Calculated properties

Formula  Space group  System  expt.  Method  Calculated smallest direct gap [eV]
AgAu2N  P4/mmm  -  -  HSE06+D3(BJ)  1.102
AlAsO₄ (aluminum arsenate)  #152  -  -  PW91  3.646
Sr₂HfZrO₆  #225  -  -  GW (G0W0 from PBE)  5.100
SiO2  P6222  -  SiO2 (P42/mnm): optical gap = 8.75 eV (single crystal, 290 K, optical absorption threshold)  PBE  5.729
CdZn3Se2Te2  Pm  -  -  HSE06@PBE  1.461
delafossite copper indium oxide  #166  -  -  GW (G0W0 from PBE)  1.636
ordered Ga₀.₇₅Al₀.₂₅N  #8  +3% equibiaxial strain in (001)  Ga0.75Al0.25N (alloy, P63mc): band gap = 3.95 eV (film, 106 nm, 300 K, spectroscopic ellipsometry)  PBEsol  1.673
r-BN  R3m  -  BN (hexagonal layered, P63/mmc): smallest direct gap = 6.36 eV (film, 300 K, photocurrent excitation spectroscopy)  PBE0@PBE  6.824
ordered Sc₀.₈In₀.₂N  #12  -  -  PBE  1.356
Si2AsP  -  sheet  -  LDA  1.724
YScAl₂N₄  #65  at 16 GPa  -  PBEsol  0.571
ordered MoS₁.₅Se₀.₅  -  two-dimensional crystal  -  HSEsol  2.236
RbPb2AsBr2  P-6m2  -  -  HSE03  0.389
LaBiAl2O6  R32  -4.5% biaxial strain in the (0001) plane  -  HSE06@PBE  4.377
Cs₂O₆IBr  #8  under biaxial strain of -3% in the (001) plane, other dimensions fixed  -  PBEsol  2.775
Sn₂Ge₂Se₃Te  #6  [010] axis strained uniaxially by +1.6%  -  GLLB-SC  0.882